First-principles data

## B1 AlN
DFT (r2SCAN) results
cell volume per atom: 8 Å3/atom
observed: AlN (P63mc): volume 10.43 Å³/atom (diffraction)

## Ni4Ag [R-3m]
DFT (PBEsol) results
cell volume per atom: 12 Å3/atom

## TiMo2Nb3C3 [R3, #146]
DFT (r2SCAN) results
cell volume per atom: 13 Å3/atom

## LaZr3N4 [Cmmm, #65]
DFT (PBEsol) results
cell volume per atom: 13 Å3/atom

## NiCuGa2 [I-4m2, #119]
DFT (r2SCAN) results
cell volume per atom: 13 Å3/atom

## TiWB [Cmcm, #63]
PET-MAD-S 1.6 (machine-learned potential) results
cell volume per atom: 12 Å3/atom

## ordered K0.5Rb0.5HF2 [I422, #97]
PET-MAD-S 1.6 (machine-learned potential) results
cell volume per atom: 14 Å3/atom

## LuGeNO2 [Imma]
hybrid DFT (HSE06) results
cell volume per atom: 10 Å3/atom